Computed values

* Sr$_{2}$MnO$_{3}$ in C2/m: OFR2 magnetic moment 0.56 Bohr magnetons per atom
* CrCo$_{2}$GaC in P4/mmm: HSE06 hybrid DFT magnetic moment 1.15 Bohr magnetons per atom
* Ba$_{2}$NiN$_{2}$ in Fmmm: DFT-LDA magnetic moment 0.00 Bohr magnetons per atom
* NiSnF6 in R-3, at 2.5 GPa: PBEsol+SOC magnetic moment 0.25 Bohr magnetons per atom
* CoPd$_{8}$ in I4/mmm: HSE06 hybrid DFT magnetic moment 0.59 Bohr magnetons per atom
* MnCo2Sn in Fm-3m, +3% biaxial strain in the (001) plane, other dimensions held: HSE06 hybrid DFT magnetic moment 1.94 Bohr magnetons per atom; vs experiment: unstrained MnCo2Sn (Fm-3m): saturation moment per atom = 1.27 μB (saturation magnetisation)
* MnRh$_{2}$Al$_{3}$ in P4/mmm: MS1 magnetic moment 0.29 Bohr magnetons per atom
* PbRuF$_{6}$ in R$\bar{3}$, fixed PbMnF$_{6}$ cell: GGA-PBEsol magnetic moment 0.25 Bohr magnetons per atom
* Ni$_{2}$GeO$_{4}$ in Fd$\bar{3}$m, under 16 GPa pressure: HSE12s magnetic moment 0.57 Bohr magnetons per atom
* rhombohedral LaFeO3 in R-3c: WC magnetic moment 0.71 Bohr magnetons per atom; vs experiment: LaFeO3 (orthorhombic perovskite, Pnma): saturation moment per atom = 0.0088 μB (single crystal, in a saturating field, weak ferromagnetic moment of canted antiferromagnet, bulk)
* ZnNi$_{2}$Sb in Fm$\bar{3}$m, fixed MgNi$_{2}$Sb cell: OFR2 magnetic moment 0.00 Bohr magnetons per atom
* Co$_{3}$Ag$_{2}$Al in C2/m: rev-vdW-DF2 magnetic moment 0.74 Bohr magnetons per atom
* Ni3FePdCr in R3m: r2SCAN meta-GGA (remark: not the ground state) magnetic moment 1.48 Bohr magnetons per atom
* Fe2ErSi2 in I4/mmm: MS-B86bl magnetic moment 0.82 Bohr magnetons per atom
* Ce6Ga2ON in Fm-3m: r2SCAN meta-GGA magnetic moment 0.60 Bohr magnetons per atom
* Rh3CuNi4 in P4/mmm: r2SCAN meta-GGA magnetic moment 0.75 Bohr magnetons per atom